DFT results

According to r2SCAN, RuCoSi₂ (P2₁, No. 4) has a near-Fermi-level density of states (DOS, window half-width ≈ 0.2 eV) of 0.071 states/eV per atom, a spin polarisation near the Fermi level of 40.29 % and a largest atomic spin magnetic moment of 0.996 μ_B.

At the optB88-vdW level, a neutral H interstitial in NbMo3S8 (P-6m2) (36-atom cell) shows a near-Fermi-level density of states (DOS, window half-width ≈ 0.4 eV) of 0.307 states/eV per atom.

At the vdW-DF-cx level, a (11-20) slab of LiAlPI (R3m, No. 160) (4.2 Å film) (remark: doubtful: the cells may differ in a second way, such as a distortion that only some of them made, so their differences needn't come from the stated change) shows an E_vac − E_CBM of 2.8 eV.

At the LDA level, Ge substituting for Sn in Hf2SnSiO8 (I-4m2) (1 in 4) shows a lattice parameter along the a axis of 6.608 Å, a c lattice constant of 6.265 Å, a ⟨dNN⟩ (dopant site, 4-fold coordination) of 1.729 Å and an atomic volume change ΔΩ/Ω0 of -1.599 %.

According to PBEsol, a (1 0 0) slab of Sr₂MgB₂S₆ (C2/m, No. 12) (9.7 Å film) has a ⟨dNN⟩ of 2.090 Å, a slab thickness between the outermost nuclei of 9.367 Å and a smallest interatomic separation of 1.762 Å.

According to PBEsol, the Cl_{O} defect in rutile GeO₂ (1 in 16) has a calculated widest DOS gap near the Fermi level EF of 0.712 eV and a calculated HOMO-LUMO gap of 0.000 eV. Measurements on undoped GeO2 (rutile, P42/mnm) find a band gap of 4.68 eV.

At the PET-MAD-S 1.6 (machine-learned potential) level, a (1 0 0) slab of ordered Sc₀.₆Al₀.₄N (C2/m, No. 12) (10.4 Å film) shows a surface energy γ of 2.2 J m⁻².

According to non-SCC DFTB+LJ (tight binding), an isolated sheet of BN (P-6m2, No. 187) (3 layers) has a calculated bandgap energy of 3.9 eV. When BN (P-6m2) is measured, the optical gap is 6.15 eV (nanostructure, 1 layer, 4 K, deep-UV reflectance contrast).

At the rev-vdW-DF2 level, ordered GeSe₀.₅S₀.₅ (Pm, No. 6) shows a calculated bandgap energy of 0.3 eV. When GeSe0.5S0.5 (alloy, Pnma) is measured, the band gap is 1.38 eV (polarised absorption and photoreflectance).

According to r2SCAN, Al substituting for Si (next to 4 Ge, 2 Si, 4 Ti and 2 W) in WTi3Si3Ge (Pm) (16.7% Al) has a near-Fermi-level density of states (DOS, window half-width ≈ 0.4 eV) of 0.508 states/eV per atom.

At the HSE06@PBE level, a (1 1 0) slab of rock-salt LiF (12.9 Å film) shows an E_vac − E_CBM of 0.9 eV. In experiments on LiF (Fm-3m), the electron affinity is 1 eV (nanostructure, 15 nm nanocrystalline film on Si(001), not epitaxial, (e).

At the LAK level, a (10-10) slab of hexagonal Na₃Bi (P6₃/mmc, No. 194) (4.7 Å film) shows an E_vac − E_CBM of 2.5 eV.

According to CHGNet 0.3.0 (machine-learned potential), a (0001) slab of rhombohedral V₂O₃ (9.5 Å film) has a surface energy γ of 1.0 J m⁻².

According to LDA, Ti₂CN (P-3m1, No. 164) has a near-Fermi-level density of states (DOS, window half-width ≈ 0.4 eV) of 0.279 states/eV per atom.

According to PBE, a (1 1 0) slab of alpha-SnS (5.7 Å film) has an E_vac − E_CBM of 4.3 eV. In the lab, SnS (Pnma) shows an electron affinity of 3.65 eV (single crystal, 300 K, XPS and IPES).

According to LDA, Sn3Si (P-4m2) has a mean atomic volume of 29 Å³/atom.